CdSr2TeO6 (space group C2/m, No. 12), Li(i)⁰ center, pure-element reservoirs, 30-atom supercell; DFT-LDA (remark: doubtful: it includes the strain energy of another functional's geometry); formation energy -0.20 eV
A15 Mo3Si (space group Pm-3n), In substituting for Si, 1 in 8; HSE; density of states within about 0.4 eV of the Fermi level 0.396 states/eV per atom
VCsN2 (space group Fd-3m, No. 227), Zr(V) center, 1-in-8 replacement; r2SCAN+rVV10; substitution energy 0.71 eV
SiSn (space group Fmmm), (001) surface, 21.9 Å film, hydrogen-capped; HSE (remark: doubtful); calculated band gap 0.23 eV
CoFeLa2O6 (space group R-3, No. 148), Pb(Co) center, 1-in-4 replacement; r2SCAN+rVV10; net spin moment of the cell 27 μB; largest spin moment on one atom 3.909 μB
Ti3InN (space group Cmmm), B substituting for N, 1 in 6; PBEsol+DMFT; largest lasting moment of a d shell in the paramagnet 0.177 μB; largest instantaneous moment of a d shell 1.606 μB
Al3In4PAs6 (space group R3m, No. 160), Sn(In) center (site 1 of 4), 1-in-12 replacement; r²SCAN; lattice constant a 4.177 Å; lattice constant c 71.70 Å; mean distance from the doped site to its 4 nearest neighbours 2.648 Å; change in volume per atom 0.834 %
Cu8AgNiPt2 (space group P2/m, No. 10), Ni(Pt)⁰ center, supercell of 24 atoms; HSE; density of states within about 0.4 eV of the Fermi level 0.291 states/eV per atom
PdNi4 (space group I4/m); HSE; calculated band gap 0.00 eV
LaOAt (space group P4/nmm, No. 129); rev-vdW-DF2; volume 27.6 Å³ per atom
Ta3W4N7 (space group P-6m2), Sn substituting for W (site 1 of 2), 25% Sn; v2-sregTM; density of states within about 0.4 eV of the Fermi level 0.299 states/eV per atom
Mo3TaGe4Si4 (space group Pm, No. 6), As(Si) center (next to 3 Ge, 3 Mo, 2 Si and 2 Ta), 1-in-8 replacement; r2SCAN+rVV10; substitution energy -0.05 eV
In6KCs3 (space group I-4m2, No. 119); DFT-LDA (remark: doubtful: it includes the strain energy of another functional's geometry); energy of mixing from Cs2In3 and K2In3 in the I4/mmm structure 4.404 meV/atom
Ir4ZrCaSi4 (space group P4/mmm, No. 123), Bi(Si) center (site 2 of 2), 1-in-16 replacement; r²SCAN; substitution energy 3.11 eV
LaAg2Zn2 (space group I4/mmm), (100) surface, 8.5 Å film; r²SCAN; work function 3.51 eV
Sn4Sb3Te (space group Cmmm, No. 65), I(Te) center, 1-in-4 replacement; DFT-LDA (remark: doubtful: it includes the strain energy of another functional's geometry); substitution energy -0.77 eV
α-molybdenum ditelluride; r2SCAN+rVV10; lattice constant a 3.542 Å; lattice constant c 14.17 Å; vs observed: a = 3.517 Å (trigonal prismatic coordination)
NiHfGe (100) surface (space group Pnma, No. 62), 12.9 Å thick layer; r²SCAN; work function 4.64 eV
monoclinic wolframite scandium niobate, Ag(Sc) center, 1-in-4 replacement; HISS; calculated widest gap near the Fermi level 2.661 eV; calculated gap between filled and empty levels 2.300 eV; net spin moment of the cell 2 μB; largest spin moment on one atom 0.956 μB; vs observed: undoped ScNbO4 (monoclinic wolframite-type, P2/c): band gap 4.8 eV (powder, UV-vis diffuse reflectance)
gadolinium tantalate (GdTaO4) (space group P2/c, No. 13), Ti(Ta) center, Ti doping level: 25%; GGA-PBEsol; lattice constant a 5.116 Å; lattice constant b 5.442 Å; lattice constant c 5.335 Å; mean distance from the doped site to its 6 nearest neighbours 2.012 Å; change in volume per atom -1.145 %
Cr2InCl6 (space group P-31m), (11-20) surface, 9.3 Å film; DFT-LDA; electron affinity 5.56 eV
Zr2N2O (100) surface (space group C2/m, No. 12), 15.6 Å thick layer; SCAN+rVV10; electron affinity 2.54 eV
Pt6RhRu (space group P4/mmm, No. 123), Pt(Ru)⁰ center, supercell of 32 atoms; r²SCAN; mean outward shift of the defect site's first shell of neighbours 0.028 Å; largest shift of a host atom 0.042 Å
ScLa2 (space group R32, No. 155), Ca(La) center (next to 6 La and 6 Sc), 1-in-16 replacement; rev-vdW-DF2; density of states within about 0.4 eV of the Fermi level 1.554 states/eV per atom